DFT results

Sn2O3 [R-3]
functional: rev-vdW-DF2
crystal density: 5.46 g/cm3
energy above the convex hull of competing phases: 43 meV/atom

tetragonal Ta2ReC2 [I4/mmm]
functional: DFT (PBEsol)
crystal density: 16.05 g/cm3
energy above the convex hull of competing phases: 120 meV/atom
DOS(EF): 0.57 per eV per atom

hexagonal BaIr2Al9 [P6/mmm]
functional: r2SCAN meta-GGA
crystal density: 5.45 g/cm3
cohesive energy (E_coh): 4.68 eV atom⁻¹
DOS(EF): 0.125 per eV per atom

trigonal Mg2Al2Se5 [P-3m1]
functional: r²SCAN+rVV10
crystal density: 3.97 g/cm3
energy above the convex hull of competing phases: 17 meV/atom
cohesive energy (E_coh): 3.94 eV atom⁻¹

tetragonal Be3Hf2O7 [P-421m]
functional: r2SCAN meta-GGA
crystal density: 7.58 g/cm3
energy above the convex hull of competing phases: 128 meV/atom
cohesive energy (E_coh): 6.93 eV atom⁻¹

orthorhombic Ti11IrO24 [Pmmm]
functional: r²SCAN+U
crystal density: 4.85 g/cm3
energy above the convex hull of competing phases: 27 meV/atom

orthorhombic Ti3Sb [Cmme]
functional: r2SCAN meta-GGA
crystal density: 6.14 g/cm3
cohesive energy (E_coh): 4.54 eV atom⁻¹
DOS(EF): 0.633 per eV per atom

tetragonal MgZr4Ni4Cu2Pb4Sn [I-4]
functional: r²SCAN+rVV10
crystal density: 9.37 g/cm3
cohesive energy (E_coh): 4.69 eV atom⁻¹

MgScAlO4 [P2/m]
functional: r2SCAN meta-GGA
crystal density: 3.55 g/cm3
energy above the convex hull of competing phases: 36 meV/atom
cohesive energy (E_coh): 6.35 eV atom⁻¹

tetragonal KGaAl4O2N4 [I-4m2]
functional: r²SCAN+rVV10
crystal density: 3.71 g/cm3
energy above the convex hull of competing phases: 75 meV/atom
cohesive energy (E_coh): 5.48 eV atom⁻¹

orthorhombic LaAg7Zn5 [Imm2]
functional: r2SCAN meta-GGA
crystal density: 8.93 g/cm3
energy above the convex hull of competing phases: 5 meV/atom
cohesive energy (E_coh): 2.58 eV atom⁻¹
DOS(EF): 0.38 per eV per atom

cubic Nb15AlC16 [Im-3m]
functional: r2SCAN meta-GGA
crystal density: 7.50 g/cm3
energy above the convex hull of competing phases: 36 meV/atom
cohesive energy (E_coh): 7.51 eV atom⁻¹
DOS(EF): 0.36 per eV per atom

monoclinic Y2O3 [C2/m]
functional: r²SCAN+rVV10
crystal density: 5.50 g/cm3
energy above the convex hull of competing phases: 22 meV/atom
cohesive energy (E_coh): 7.35 eV atom⁻¹
experiment: density 5.43 g/cm³ (monoclinic); Y2O3 (Ia-3): cohesive energy 7.21 eV per atom (with the zero-point motion left in, extrapolated to 0 K, from enthalpies of formation and atomisation)

trigonal Cu18In9Ga8CmO36 [P-3m1]
functional: r2SCAN meta-GGA
crystal density: 6.52 g/cm3
energy above the convex hull of competing phases: 74 meV/atom
cohesive energy (E_coh): 4.47 eV atom⁻¹

monoclinic AgNiO2 (silver nickel oxide) [Cm]
functional: r2SCAN meta-GGA
crystal density: 6.79 g/cm3
energy above the convex hull of competing phases: 77 meV/atom
cohesive energy (E_coh): 4.03 eV atom⁻¹
DOS(EF): 0.09 per eV per atom

rhombohedral Y3CoSi3I [R3m]
functional: r2SCAN meta-GGA
crystal density: 5.06 g/cm3
energy above the convex hull of competing phases: 207 meV/atom
cohesive energy (E_coh): 4.83 eV atom⁻¹
DOS(EF): 0.45 per eV per atom